| Compound | Space group | System | Theory | Remark | Result | measured |
|---|---|---|---|---|---|---|
| TaMo3C4 | Pm-3m | - | DFT (PBE) | - | bulk modulus 332 GPa | - |
| Nb4Ta2HfN7 | C2/m, No. 12 | - | SevenNet-0 (machine-learned potential) | without LO-TO splitting | highest-frequency Γ mode without LO–TO splitting 593 cm^-1 | - |
| GaAl2InO6 | Cm | +1% biaxial strain in the (001) plane | MACE-MPA-0 (machine-learned potential) | - | strain energy per atom 1.551 meV atom⁻¹; mean biaxial stress (tension positive) 2.290 GPa | - |
| fluorite CaF2 | - | biaxial ε∥ = -2%, (001) plane | GW (G0W0@LDA) | - | theoretical band gap 11.12 eV | unstrained CaF2 (Fm-3m): band gap = 11.8 eV |
| PbPt6Sb | P4/mmm, No. 123 | uniaxial [110] strain of -1.5% | DFT (PBE) | doubtful | density of states within about 0.2 eV of the Fermi energy 0.527 states/eV per atom | - |
| Cs-I | - | - | PBE+SOC | - | density of states within about 0.2 eV of the Fermi energy 0.917 states/eV per atom; average band velocity magnitude at EF 6.824 10⁵ m/s | - |
| AlIn3N3As | R3m, No. 160 | - | DFT (PBE) | - | V/N 17.3 A^3/atom | - |
| CuAg2Co | R3m, No. 160 | uniaxial [0001] strain of -1% | DFT (PBE) | - | density of states within about 0.2 eV of the Fermi energy 0.718 states/eV per atom; average band velocity magnitude at EF 4.123 10⁵ m/s; spin polarization near EF -58.61 %; highest spin magnetic moment among all atomic sites 1.753 Bohr magnetons; strain energy per atom 0.733 meV atom⁻¹; uniaxial stress (+ tensile, − compressive) -1.524 GPa | - |
| Al2In3P5 | R3m, No. 160 | biaxial ε∥ = -1.2%, (0001) plane | DFT (PBE) | - | V/N 23.7 A^3/atom | - |
| Ba2NbSnO6 | P4/mmm | - | DFT (PBEsol) | - | V/N 14.2 A^3/atom | - |
| AgO | P42/mmc, No. 131 | - | SevenNet-l3i5 (machine-learned potential) | - | V/N 15.2 A^3/atom | AgO (C2/c): volume = 13.33 Å³/atom (diffraction) |
| Zn6SSe5 | P3m1, No. 156 | - | DFT (PBEsol) | - | heat of formation -0.68 eV per atom | - |
| Mg4TeSe3 | P-43m | - | r2SCAN meta-GGA | - | heat of formation -1.35 eV per atom | - |
| ZrHfS4 | P2/m, No. 10 | - | GW (G0W0@PBE) | - | theoretical band gap 1.53 eV | - |
| HfSiC2 | R3m, No. 160 | - | PET-MAD-S 1.6 (machine-learned potential) | doubtful: the cell is unstable against strain in DFT | stiffness matrix element C44 29.87 GPa; Poisson's ratio (Hill) 0.328; polycrystalline longitudinal elastic wave velocity vl 5.747 km s⁻¹; polycrystalline transverse sound velocity 2.909 km s⁻¹; Debye characteristic temperature from elastic data 411.9 K | - |
| InGaAl2Sb4 | P1 | P1 order with 58% unlike pairs | DFT (PBE) | doubtful: the gap is so narrow that the bands may be inverted | CBM effective mass 0.02 m_0 | - |
| InGaS3 | R32 | - | DFT (PBEsol) | - | lattice parameter a 6.364 angstrom; c lattice constant 17.04 angstrom; density 4.679 g/cm^3; ⟨dNN⟩ 2.474 angstrom | - |
| Zn3MgO4 | Amm2, No. 38 | - | MACE-MPA-0 (machine-learned potential) | - | V/N 12.4 A^3/atom | - |
| Ga4N2PAs | I-42m | - | PET-MAD-S 1.6 (machine-learned potential) | - | heat of formation -0.28 eV per atom | - |
| ε-FeSi | - | - | CHGNet 0.3.0 (machine-learned potential) | - | V/N 10.9 A^3/atom | - |
| Zn3Cd3S5Se | P3m1, No. 156 | uniaxial [11-20] strain of +2% | PET-OMat-S (machine-learned potential) | - | V/N 23.9 A^3/atom | - |
| CuAu-ordered CuInS2 | P-4m2 | +1% uniaxial strain along [100] | HSE03 | - | theoretical minimum vertical band gap 0.891 eV | unstrained CuInS2 (chalcopyrite, I-42d): band gap = 1.5 eV (298 K) |
| ZnBaPF | P4/nmm, No. 129 | - | PBEsol+D3(BJ) | - | theoretical band gap 0.34 eV | - |
| ZrHfO4 | I41/a, No. 88 | - | DFT (PBEsol) | - | heat of formation -3.53 eV per atom | - |
| Fe3Mn | P4/mmm, No. 123 | - | RPBE | - | V/N 11.5 A^3/atom | - |
| NiFeB | Ima2, No. 46 | biaxial ε∥ = +3.6%, (001) plane | WC | - | net magnetic moment μ 0.71 μ_B/atom | - |
| TiHf2Se4Te2 | P3m1, No. 156 | biaxial ε∥ = +2.4%, (0001) plane | r²SCAN+D3(BJ) | - | V/N 26.8 A^3/atom | - |
| Zn6SeTe5 | P3m1, No. 156 | uniaxially strained by +2% along [1-100], zero transverse strain | DFT (PBEsol) | - | hole eff. mass (directional harmonic avg.) 0.209 m_0; strain energy per atom 2.598 meV atom⁻¹; uniaxial stress (+ tensile, − compressive) 1.656 GPa | - |
| Al6P5As | Cm, No. 8 | - | r2SCAN meta-GGA | - | V/N 20.9 A^3/atom | - |
| high cristobalite (SiO2) | - | - | DFT (PBE) | - | total (electronic + ionic) dielectric constant 3.8 | SiO2 (amorphous): static permittivity = 3.9 (298 K) |
| Sr6Ru2ZnO12 | C2/m | +1.5% biaxial strain in the (001) plane | DFT (PBE) | - | V/N 14.4 A^3/atom | - |
| LiKTe | P4/nmm, No. 129 | biaxial ε∥ = +3%, (001) plane | WC | doubtful | hole eff. mass (directional harmonic avg.) 0.631 m_0 | - |